{"compound": "intermetallic Ti3Ag", "space_group": "Pm-3n, cubic", "method": "DFT-HSE06", "remark": "without LO-TO splitting", "maximum zone-center phonon frequency (no LO-TO splitting) [1/cm]": 309}
{"compound": "intermetallic HfCr5Ga2", "space_group": "P-4m2, tetragonal", "method": "DFT-HSE06", "remark": "without LO-TO splitting", "maximum zone-center phonon frequency (no LO-TO splitting) [1/cm]": 378}
{"compound": "SrCaHf2N4", "space_group": "P4mm", "method": "DFT-PBEsol", "remark": "without LO-TO splitting", "maximum zone-center phonon frequency (no LO-TO splitting) [1/cm]": 743}
{"compound": "intermetallic Ca8LiPd3", "space_group": "P422, tetragonal", "method": "DFT-r2SCAN", "remark": "without LO-TO splitting", "maximum zone-center phonon frequency (no LO-TO splitting) [1/cm]": 301}
{"compound": "titanium tin oxide TiSnO", "space_group": "P3m1, trigonal", "system": "with the lattice vectors of HfSnO", "method": "rVV10", "remark": "without LO-TO splitting", "maximum zone-center phonon frequency (no LO-TO splitting) [1/cm]": 344}
{"compound": "lithium copper scandium telluride LiCuSc2Te4", "space_group": "I-42m, tetragonal", "method": "SevenNet-0 (machine-learned potential)", "remark": "without LO-TO splitting", "maximum zone-center phonon frequency (no LO-TO splitting) [1/cm]": 263}
{"compound": "AgCuCdSiSe4", "space_group": "I-4, tetragonal", "system": "uniaxially strained by +2.4% along [110]", "method": "DFT-HSE06", "remark": "without LO-TO splitting", "maximum zone-center phonon frequency (no LO-TO splitting) [1/cm]": 409}
{"compound": "scandium gold oxide ScAuO2", "space_group": "R-3m, rhombohedral", "method": "BEEF-vdW", "remark": "without LO-TO splitting", "maximum zone-center phonon frequency (no LO-TO splitting) [1/cm]": 618}
{"compound": "scandium zirconium nitride ScZrN2", "space_group": "R-3m, rhombohedral", "method": "DFT-HSE06", "remark": "without LO-TO splitting", "maximum zone-center phonon frequency (no LO-TO splitting) [1/cm]": 593}
{"compound": "1T-hafnium diselenide", "system": "+1.5% shear, axes [1-100] and [0001]", "method": "r2SCAN+D3(BJ)", "remark": "without LO-TO splitting", "maximum zone-center phonon frequency (no LO-TO splitting) [1/cm]": 222}
{"compound": "intermetallic Nb2CrMn", "space_group": "Fm-3m, cubic", "system": "uniaxially strained by +1% along [001]", "method": "DFT-HSE06", "remark": "without LO-TO splitting", "maximum zone-center phonon frequency (no LO-TO splitting) [1/cm]": 279}
{"compound": "intermetallic Ti2PdNi3Al2", "space_group": "P-4m2, tetragonal", "method": "MACE-MPA-0 (machine-learned potential)", "remark": "without LO-TO splitting", "maximum zone-center phonon frequency (no LO-TO splitting) [1/cm]": 295}
{"compound": "La2AsBi", "space_group": "R-3m, rhombohedral", "method": "HISS+SOC", "remark": "without LO-TO splitting", "maximum zone-center phonon frequency (no LO-TO splitting) [1/cm]": 148}
{"compound": "Mg4STe3", "space_group": "Cm", "system": "+1% biaxial strain in the (001) plane", "method": "DFT-PBEsol", "remark": "without LO-TO splitting", "maximum zone-center phonon frequency (no LO-TO splitting) [1/cm]": 321}
{"compound": "intermetallic ZrAuGa2", "space_group": "P4/mmm, tetragonal", "method": "DFT (LDA)", "remark": "without LO-TO splitting", "maximum zone-center phonon frequency (no LO-TO splitting) [1/cm]": 232}
{"compound": "intermetallic Mg2Cu2Al", "space_group": "Immm, orthorhombic", "method": "DFT-PBEsol", "remark": "without LO-TO splitting", "maximum zone-center phonon frequency (no LO-TO splitting) [1/cm]": 354}
{"compound": "germanium monoxide", "space_group": "Imm2, orthorhombic", "system": "P = 1 GPa", "method": "DFT (LDA)", "remark": "without LO-TO splitting", "maximum zone-center phonon frequency (no LO-TO splitting) [1/cm]": 593}
{"compound": "ordered Cd0.2Hg0.8Se0.6Te0.4", "space_group": "Imm2, orthorhombic", "system": "+0.8% equibiaxial strain in (001)", "method": "DFT-r2SCAN", "remark": "without LO-TO splitting", "maximum zone-center phonon frequency (no LO-TO splitting) [1/cm]": 165}
{"compound": "sodium lutetium fluoride Na3LuF6", "space_group": "R3, rhombohedral", "method": "DFT-PBEsol", "remark": "without LO-TO splitting", "maximum zone-center phonon frequency (no LO-TO splitting) [1/cm]": 467}
{"compound": "tin cadmium selenide Sn5CdSe6", "space_group": "C2/m, monoclinic", "method": "PET-MAD-S 1.6 (machine-learned potential)", "remark": "without LO-TO splitting", "maximum zone-center phonon frequency (no LO-TO splitting) [1/cm]": 144}
{"compound": "ZnSbAs2", "space_group": "Cm, monoclinic", "method": "DFT-PBEsol", "remark": "without LO-TO splitting", "maximum zone-center phonon frequency (no LO-TO splitting) [1/cm]": 209}
{"compound": "L10 NiPt", "space_group": "P4/mmm", "method": "PET-OMat-S (machine-learned potential)", "remark": "without LO-TO splitting", "maximum zone-center phonon frequency (no LO-TO splitting) [1/cm]": 235}
{"compound": "intermetallic Au2AgCoIn2", "space_group": "P-4m2, tetragonal", "method": "PET-OMat-S (machine-learned potential)", "remark": "not the ground state; without LO-TO splitting", "maximum zone-center phonon frequency (no LO-TO splitting) [1/cm]": 156}
{"compound": "rock-salt lead telluride", "space_group": "Fm-3m, cubic", "experiment": "highest zone-centre phonon 18 cm⁻¹ (rock salt, 5 K, optical spectroscopy)", "method": "SevenNet-0 (machine-learned potential)", "remark": "without LO-TO splitting", "maximum zone-center phonon frequency (no LO-TO splitting) [1/cm]": 49}
{"compound": "potassium bismuth oxide KBiO2", "space_group": "C2/c, monoclinic", "method": "DFT-PBEsol", "remark": "without LO-TO splitting", "maximum zone-center phonon frequency (no LO-TO splitting) [1/cm]": 513}
{"compound": "AlSb", "space_group": "F-43m", "system": "+1.5% shear strain between [110] and [001]", "experiment": "unstrained AlSb (F-43m): highest zone-centre phonon 319 cm⁻¹ (infrared reststrahlen reflectivity)", "method": "DFT-HSE06", "remark": "without LO-TO splitting", "maximum zone-center phonon frequency (no LO-TO splitting) [1/cm]": 321}
{"compound": "intermetallic Nb2RuNi", "space_group": "P4/mmm, tetragonal", "system": "with the lattice vectors of W2RuNi", "method": "DFT-r2SCAN", "remark": "without LO-TO splitting", "maximum zone-center phonon frequency (no LO-TO splitting) [1/cm]": 303}
{"compound": "33R-silicon carbide", "system": "+1% equibiaxial strain in (11-20)", "experiment": "unstrained SiC (3C (zinc blende), F-43m): highest zone-centre phonon 797.5 cm⁻¹ (292 K, FTIR reflectance)", "method": "DFT-r2SCAN", "remark": "without LO-TO splitting", "maximum zone-center phonon frequency (no LO-TO splitting) [1/cm]": 944}
{"compound": "Hf2CrMn3", "space_group": "R-3m", "system": "-0.75% uniaxial strain along [1-100]", "method": "DFT-PBEsol", "remark": "without LO-TO splitting", "maximum zone-center phonon frequency (no LO-TO splitting) [1/cm]": 353}
{"compound": "ordered Ga0.75Al0.25Sb", "space_group": "Amm2, orthorhombic", "system": "uniaxial [001] strain of +2.4%, laterally clamped", "method": "PET-OMAD-S (machine-learned potential)", "remark": "without LO-TO splitting", "maximum zone-center phonon frequency (no LO-TO splitting) [1/cm]": 309}
{"compound": "ordered Sr0.8Ba0.2S", "space_group": "I4/mmm, tetragonal", "method": "DFT-r2SCAN", "remark": "without LO-TO splitting", "maximum zone-center phonon frequency (no LO-TO splitting) [1/cm]": 267}
{"compound": "cadmium indium tin oxide CdIn2SnO6", "space_group": "R3, rhombohedral", "system": "uniaxially strained by +3% along [1-100]", "method": "DFT-r2SCAN", "remark": "without LO-TO splitting", "maximum zone-center phonon frequency (no LO-TO splitting) [1/cm]": 615}